Calculated properties

- W2Te3Se (space group P-1): r2SCAN+rVV10 net spin moment 0.00 Bohr magnetons per atom
- CsPt$_{2}$Te$_{3}$ (space group R$\bar{3}$m): r2SCAN+rVV10 net spin moment 0.00 Bohr magnetons per atom
- orthorhombic palladium diselenide: r2SCAN+rVV10 net spin moment 0.00 Bohr magnetons per atom
- Fe$_{5}$SiB$_{2}$ (space group I4/mcm): DFT (r2SCAN) net spin moment 1.41 Bohr magnetons per atom; vs experimental value: saturation moment per atom = 1.169 μB (tetragonal Cr5B3-type, powder, 10 K, M(H) magnetisation)
- Bi2MnTe4 (space group R-3m): r2SCAN+rVV10 net spin moment 0.00 Bohr magnetons per atom
- LiBaPdAl (space group P4/nmm): DFT (PBE) net spin moment 0.00 Bohr magnetons per atom
- IrZn2In (space group Fm-3m): DFT (r2SCAN) net spin moment 0.00 Bohr magnetons per atom
- Rb2SnO2 (space group P212121): r2SCAN+rVV10 net spin moment 0.00 Bohr magnetons per atom
- lanthanum sulfide iodide (space group R$\bar{3}$m): DFT (r2SCAN) net spin moment 0.00 Bohr magnetons per atom
- CrOF (space group I4/m): r2SCAN+rVV10 net spin moment 1.00 Bohr magnetons per atom
- bismuth vanadate (space group P321): DFT (PBE) net spin moment 0.00 Bohr magnetons per atom
- K$_{2}$Ga$_{2}$Ti$_{3}$O$_{10}$ (space group R3): DFT (r2SCAN) net spin moment 0.00 Bohr magnetons per atom
- KNaO (space group I$\bar{4}$): r2SCANh net spin moment 0.00 Bohr magnetons per atom
- ScNiSb (space group Pnma): DFT (PBE) net spin moment 0.00 Bohr magnetons per atom
- calcium hydrosulfide (space group P$\bar{3}$m1): r2SCAN+rVV10 net spin moment 0.00 Bohr magnetons per atom
- Li2BiO2I (space group Amm2): r2SCAN+rVV10 net spin moment 0.00 Bohr magnetons per atom
- holmium oxychloride (space group P4/nmm): DFT (PBE) (remark: 4f moments left out) net spin moment 0.00 Bohr magnetons per atom
- silicon monochloride (space group P$\bar{3}$m1): r2SCAN+rVV10 net spin moment 0.00 Bohr magnetons per atom
- Ra$_{2}$SrMoO$_{6}$ (space group P2$_{1}$): DFT (r2SCAN) net spin moment 0.00 Bohr magnetons per atom
- baddeleyite-type niobium oxynitride: hybrid DFT (HSE06) net spin moment 0.00 Bohr magnetons per atom
- Zr$_{6}$Ta$_{3}$Mo$_{2}$C$_{9}$ (space group I4/mmm): DFT (r2SCAN) net spin moment 0.00 Bohr magnetons per atom
- Cs$_{2}$Li$_{2}$Pb$_{5}$ (space group Amm2): DFT (r2SCAN) net spin moment 0.00 Bohr magnetons per atom
- AgPb$_{2}$Br$_{5}$ (space group C2/c): DFT (PBE) net spin moment 0.00 Bohr magnetons per atom
- Ca$_{2}$PbI$_{6}$ (space group R$\bar{3}$): r2SCAN+rVV10 net spin moment 0.00 Bohr magnetons per atom